Computed values

PBE run on strontium barium rhodium oxide SrBaRhO4 (I4mm), +2.4% biaxial strain in (001), no Poisson relaxation (remark: doubtful) finished: magnetic moment = 0.1 Bohr magnetons per atom
PBEsol run on Cu2ZrBi2 intermetallic (P-3m1) finished: D(E) averaged from about 0.2 eV below to about 0.2 eV above EF = 0.418 states/eV per atom
r²SCAN run on hafnium zirconium selenide HfZr3Se8 (Pm) finished: theoretical VBM–CBM gap = 0.8 eV
SevenNet-0 (machine-learned potential) run on strontium titanium lead oxide Sr2TiPbO6 (P4/mmm) finished: B0 = 130 GPa
GW (G0W0@PBE) run on indium aluminum phosphide InAlP2 (P-4m2) finished: theoretical minimum direct energy gap = 2.027 eV; vs lab value: In0.5Al0.5P (zincblende random alloy, F-43m): smallest direct gap 2.6 eV (film, low-temperature optical absorption)
MACE-MPA-0 (machine-learned potential) run on MoRh (P4/mmm) finished: V/N = 15 Å³ per atom
SevenNet-l3i5 (machine-learned potential) run on Co3Cu3Sn2 (Amm2) finished: lowest zone-centre optic mode frequency (negative when imaginary) = 74.05 cm^-1
PBE run on TiPt2Pd (P4mm) (remark: without LO-TO splitting) finished: top zone-centre optical mode = 260 cm^-1
PBEsol run on TiTaRe2 intermetallic (Pmmm), under biaxial strain of +1% in the (010) plane finished: D(E) averaged from about 0.2 eV below to about 0.2 eV above EF = 0.503 states/eV per atom, strain-induced change in total energy = 3.652 meV/atom, mean biaxial stress (tension positive) = 3.934 GPa
AM05 run on zinc blende GaP (F-43m) finished: arithmetic mean of the Voigt and Reuss shear moduli = 52.92 GPa, modulus of elasticity (Hill average) = 130.7 GPa, elastic stiffness constant C11 = 132.2 GPa, elastic stiffness constant C12 = 57.03 GPa, elastic stiffness constant C44 = 66.54 GPa; vs lab value: shear modulus 56.5 GPa, Young's modulus 142.9 GPa (zincblende, isotropic polycrystal average), C11 141.2 GPa (single crystal, 300 K), C12 62.53 GPa (zincblende, single crystal, 300 K, n-type, 1-8e16 cm-3), C44 70.3 GPa (quoted from Yogurtcu et al. 1981)
PBE run on tantalum molybdenum carbide TaMoC2 (P4/mmm), uniaxial ε_[110] = +2%, ε⊥ = 0 finished: mean nearest-neighbor separation = 2.212 Å, shortest Ta–neighbor distance in the first coordination shell = 2.212 Å, longest Ta bond length in the first coordination shell = 2.256 Å
PBEsol run on lead zirconium oxide Pb3Zr2O7 (I4/mmm), 3 GPa finished: hole effective mass (harmonic mean over directions) = 0.512 m_0
PBE run on mitrofanovite Pt3Te4 finished: D(E) averaged from about 0.2 eV below to about 0.2 eV above EF = 0.333 states/eV per atom
PBEsol run on CaCu5-type LaCu5 (P6/mmm) finished: density = 8.315 g/cm3, mean nearest-neighbor separation = 2.578 Å, lattice parameter along the a axis = 5.094 Å, unit-cell parameter c = 4.058 Å, average first-shell bond length around the Cu site = 2.520 Å; vs lab value: a = 5.18, c = 4.13 Å (D2d)
PBEsol run on TiSeTe, sheet finished: ionization potential = 5.3 eV
HSE06@PBE run on W2SSe3 (P3m1), -0.5% [1-100] uniaxial strain finished: theoretical VBM–CBM gap = 1.2 eV
rigid-ion Morse (force field) run on manganese zinc tin oxide MnZnSn2O6 (R3) (remark: without LO-TO splitting) finished: top zone-centre optical mode = 744 cm^-1
PBEsol run on HfZrGe2O8 (I-4), under biaxial strain of -0.75% in the (001) plane finished: relative change in the (001) interplanar spacing = 0.639 %
HSE06@PBE run on strontium zirconium hafnium oxide Sr2ZrHfO6 (Amm2), 6 GPa finished: theoretical VBM–CBM gap = 5.4 eV
PBE run on Au4CuAl5 (P-6m2) finished: D(E) averaged from about 0.2 eV below to about 0.2 eV above EF = 0.396 states/eV per atom
Tersoff (force field) run on Ge7Si3 (R3m) finished: arithmetic mean of the Voigt and Reuss shear moduli = 56.82 GPa, modulus of elasticity (Hill average) = 138.4 GPa, elastic stiffness constant C11 = 165.2 GPa, elastic stiffness constant C12 = 44.44 GPa, elastic stiffness constant C13 = 36.30 GPa, elastic stiffness constant C33 = 172.6 GPa
PET-OMat-S+D3(BJ) (machine-learned potential) run on vanadium chloride VCl2 (C2/m), under biaxial strain of -3% in the (001) plane (remark: doubtful: it relaxed to a cell whose proportions differ from the given one's by over 8%) finished: strain-induced change in total energy = 10.54 meV/atom, mean biaxial stress (tension positive) = -2.894 GPa
PBE+D3(BJ) run on TaNbS3Se (P3m1), under biaxial strain of -0.8% in the (0001) plane finished: D(E) averaged from about 0.2 eV below to about 0.2 eV above EF = 0.824 states/eV per atom, strain-induced change in total energy = 2.128 meV/atom, mean biaxial stress (tension positive) = -1.997 GPa
MACE-MPA-0 (machine-learned potential) run on zinc-blende GaSb (F-43m), +1% uniaxial strain along [110] finished: strain-induced change in total energy = 0.620 meV/atom, uniaxial stress σ (positive in tension) = 0.663 GPa
PBE run on MoSiAs (P4/nmm) (remark: without LO-TO splitting) finished: top zone-centre optical mode = 434 cm^-1
PET-OMat-S (machine-learned potential) run on ZrCoAuIn intermetallic (P4mm) finished: elastic stiffness constant C44 = 15.60 GPa, Poisson's ratio (Voigt–Reuss–Hill average) = 0.409, longitudinal sound velocity vl (polycrystalline) = 3.371 km s⁻¹, transverse sound velocity vt of the polycrystalline aggregate = 1.321 km s⁻¹, θD from the mean sound velocity = 169.2 K
PBE run on GeBiSbSe4 (I-4m2) finished: lowest zone-centre optic mode frequency (negative when imaginary) = -116.7 cm^-1
r²SCAN+SOC run on Zr3Mo3Bi2 (R32) (remark: doubtful: it includes the strain energy of another functional's geometry) finished: heat of formation = 0.1 eV per atom
HSE06@PBE run on indium gallium sulfide InGaS3 (Cm), cell parameters taken from InGaSe3 finished: theoretical minimum direct energy gap = 0.969 eV; vs lab value: unstrained InGaS3 (P61): band gap 2.73 eV (imaging spectroscopic ellipsometry)
PBEsol run on Ca2AsCl (P3m1), under biaxial strain of +3% in the (0001) plane finished: V/N = 30 Å³ per atom
PBE run on beta-Y2Si2O7 (remark: doubtful: it includes the strain energy of another functional's geometry) finished: heat of formation = -3.3 eV per atom
PBE run on Ti2MnFe intermetallic (P4/mmm), +2.25% biaxial strain in (001), no Poisson relaxation finished: D(E) averaged from about 0.2 eV below to about 0.2 eV above EF = 0.629 states/eV per atom, Fermi-surface average of vF = 3.811 10⁵ m/s, spin polarisation in the vicinity of the Fermi level = -53.41 %, maximum local spin moment = 0.846 Bohr magnetons, strain-induced change in total energy = 17.44 meV/atom, mean biaxial stress (tension positive) = 9.002 GPa